* alumotantite (AlTaO4), neutral Ta_Al center, 48-atom cell: GGA-PBEsol calculated maximum gap around the Fermi energy 2.755 eV, calculated highest occupied to lowest unoccupied eigenvalue gap 0.066 eV
* C1 Ge1 Si2 [No. 186]: GFN1-xTB (tight binding) average DOS within approximately ±0.4 eV of the Fermi level 0.128 states/eV per atom
* ordered Sc0.5Al0.5N [No. 166], neutral Al_Sc center, under +2% of biaxial strain in the (0001) plane ({111} on the underlying cubic axes), 32-atom cell, from the pure elements: GGA-PBE (remark: doubtful: it includes the strain energy of another functional's geometry) formation energy E_f 1.62 eV
* InGa2P3 [I-4m2], neutral P-on-Ga antisite, 30-atom cell: HSE06@PBE calculated maximum gap around the Fermi energy 0.918 eV, calculated highest occupied to lowest unoccupied eigenvalue gap 0.676 eV
* B1 N1 [No. 187], freestanding sheet, 1 layer: r²SCAN+rVV10 cleavage energy E_cl 0.35 J m-2
* B1 P1 [No. 187], freestanding sheet, 1 layer: DFT-LDA calculated lowest direct bandgap 0.859 eV; vs lab value: B1 P1 (F-43m): smallest direct gap = 4.25 eV (film, photo- and electroreflectance)
* Al1 Ga1 O3 [No. 8]: GGA-PBEsol E_form -2.57 eV atom⁻¹
* MnCo7 [R-3m], Cu substituting for Co (site 1 of 4), 1 in 28: r²SCAN average DOS within approximately ±0.4 eV of the Fermi level 0.814 states/eV per atom, DOS spin polarization near E_F -63.40 %, net spin magnetisation per cell 63.7 μ_B, largest on-site spin moment 3.191 μ_B
* Hf1 S2 Se2 Sn1 [No. 6], freestanding sheet, 2 layers: optB88-vdW calculated bandgap energy 0.00 eV
* C(10-11) surface [No. 148], 4.0 Å film, hydrogen-capped: GGA-PBE calculated lowest direct bandgap 4.954 eV; vs lab value: bulk C (diamond, Fd-3m): smallest direct gap = 7.3 eV (298 K)
* δ3-MoN, Cl_N center (site 2 of 2), 1 in 16: GGA-PBE cell parameter a 5.790 Å, cell parameter along the c axis 5.744 Å, ⟨d⟩ from the doped site to its 6 NNs 2.412 Å, volume change per atom 2.974 %
* CsYCdTe2Se [Cmcm]: GGA-PBE E_form -1.19 eV atom⁻¹
* thortveitite-type Mn2V2O7(110) surface, 5.1 Å film: r²SCAN ionization potential (IP) 6.48 eV; vs lab value: Mn2V2O7 (phase not stated): ionisation energy = 5.5 eV (film, UPS)
* ordered Ga0.5Al0.5N [No. 156], neutral V_Al center, 36-atom cell: PBE+D4 net spin magnetisation per cell 3 μ_B, largest on-site spin moment 0.731 μ_B
* Se6 Ta1 Ti2, P_Se center (next to 3 Ti) in a sheet, 8.33% P: DFT-LDA WF 5.37 eV
* ordered ScIn0.5Ga0.5O3 [No. 146]: MACE-MPA-0+D3(BJ) (machine-learned potential) transverse elastic wave velocity in the polycrystal 3.714 km s⁻¹, Θ_D (elastic) 547.2 K
* Bi3 Sb1 Te6 [No. 8], freestanding sheet, 2 layers: r²SCAN+D4 (remark: doubtful) ionization potential (IP) 4.95 eV
* TiWCo6 [P4/mmm], Hf substituting for Ti, 1 in 4: GGA-PBE energy of substitution 0.23 eV
* 3C-SiC: GFN1-xTB (tight binding) polycrystalline shear modulus in the Voigt-Reuss-Hill approximation 137.3 GPa, Young's modulus E in the Hill approximation 336.7 GPa, mixing energy relative to Si and C in the Fd-3m structure 27.48 meV/atom, polycrystalline Poisson's ratio ν (Hill average) 0.226, aggregate compressional wave velocity V_P 11.46 km s⁻¹, transverse elastic wave velocity in the polycrystal 6.819 km s⁻¹; vs lab value: shear modulus = 192 GPa (zinc blende (3C, beta), quoted earlier experiment), Young's modulus = 450 GPa (polycrystal, CVD, average of commercial grades), Poisson's ratio = 0.16 (β, cubic, polycrystal, chemical vapor deposited), longitudinal speed of sound = 11.2 km/s (cubic); SiC (phase not stated): transverse speed of sound = 7.6 km/s (macroscopically isotropic)
* face-centered cubic Pd: GGA-PBE bulk elastic modulus 166 GPa; vs lab value: bulk modulus = 189 GPa (isothermal)
* ordered AlP0.5As0.5 [No. 156], neutral V_As center, 36-atom cell, from the pure elements: GGA-PBE formation energy E_f 3.85 eV
* As1 Ca4 O1 Sb1(100) surface [No. 107], 9.1 Å film: GGA-PBE (remark: doubtful: it includes the strain energy of another functional's geometry) γ_surf 0.79 J m-2
* ordered GeI0.5Br1.5, freestanding sheet: r²SCAN (remark: doubtful: it includes the strain energy of another functional's geometry) alloy formation energy referenced to the corresponding GeI2 and GeBr2 sheets 2.684 meV/atom
* ordered Mg0.25Cd0.75O(010) surface [No. 38], 12.9 Å film: r²SCAN ionization potential (IP) 5.58 eV